formula & symmetry & case & method & remark & result & measured \\
\hline
RuP & Pnma & - & PET-MAD-S 1.6 (machine-learned potential) & - & V/N 14 A^3/atom & - \\
tetragonal FeCl$_{2}$ (iron dichloride) & P4$_{2}$/mnm & (100) surface, film thickness 5.9 Å & PBE & not the ground state & spin polarization near E$_{F}$ -100 %; highest spin moment of any atom 3.400 μ_B & - \\
ferroelectric lithium metaniobate & - & - & MACE-MPA-0 (machine-learned potential) & - & V/N 11 A^3/atom & volume = 10.62 Å³/atom (diffraction) \\
hexagonal CoGe$_{2}$IrMn$_{2}$ & P$\bar{6}$m2 & - & PBEsol & - & electronic density of states near the Fermi level (within about 0.4 eV) 0.721 states/eV per atom; spin polarization near E$_{F}$ -8.33 %; highest spin moment of any atom 2.745 μ_B & - \\
tetragonal hafnium dioxide & - & - & RPBE & doubtful: it includes the strain energy of another functional's geometry & E$_{form}$ -3.3 eV per atom & HfO2 (phase not stated): formation enthalpy = -271 kcal/mol (298 K) \\
tetragonal CHf$_{2}$N$_{2}$Ti & I4/mmm & neutral carbon-site vacancy (VC), periodic cell with 30 atoms & r2SCAN & - & electronic density of states near the Fermi level (within about 0.4 eV) 0.291 states/eV per atom & - \\
VNiSi & F-43m & Ta substituting for V, 1 in 8 & PBE & doubtful & electronic density of states near the Fermi level (within about 0.4 eV) 0.926 states/eV per atom; spin polarization near E$_{F}$ 69.91 % & - \\
delta-tungsten mononitride & - & neutral tungsten-site vacancy (VW), 36-atom host supercell, W-rich regime & SCAN & doubtful: it includes the strain energy of another functional's geometry & defect formation energy -3.2 eV & - \\